Calculated properties

At the PBEsol level, ordered InTe0.5S0.5 [#31] shows an atomic volume of 27.1 A^3/atom.

According to PBEsol, Pb3S2Se2Sn5Te4 [#1] has an atomic volume of 28.8 A^3/atom.

According to SevenNet-0 (machine-learned potential), SiGe2N4 [P21/m] has an atomic volume of 11.9 A^3/atom.

According to PBEsol, PtSeTe [#156] has an atomic volume of 21.7 A^3/atom.

At the PET-OMAD-S (machine-learned potential) level, ordered In0.5Ga0.5As [#8] shows an atomic volume of 25.4 A^3/atom.

At the non-SCC DFTB (tight binding) level, low cristobalite (silica) shows an atomic volume of 13.5 A^3/atom. Experiment gives it a volume of 14.27 Å³/atom (diffraction).

According to MACE-MPA-0 (machine-learned potential), MnP-type palladium monosilicide [#62] has an atomic volume of 14.7 A^3/atom. In the lab, it shows a volume of 14.65 Å³/atom (diffraction).

At the SevenNet-l3i5+D3(BJ) (machine-learned potential) level, ordered Ga0.75Al0.25N [#8] shows an atomic volume of 11.2 A^3/atom.

According to LDA, CdPSe3 [#148] has an atomic volume of 23.0 A^3/atom.

According to PW91, Al2NP [R3m] has an atomic volume of 15.5 A^3/atom.

According to PBE, ordered GaP0.5Sb0.5 [#156] has an atomic volume of 25.3 A^3/atom.

According to PBE, PdSeTe [Pca21] has an atomic volume of 23.2 A^3/atom.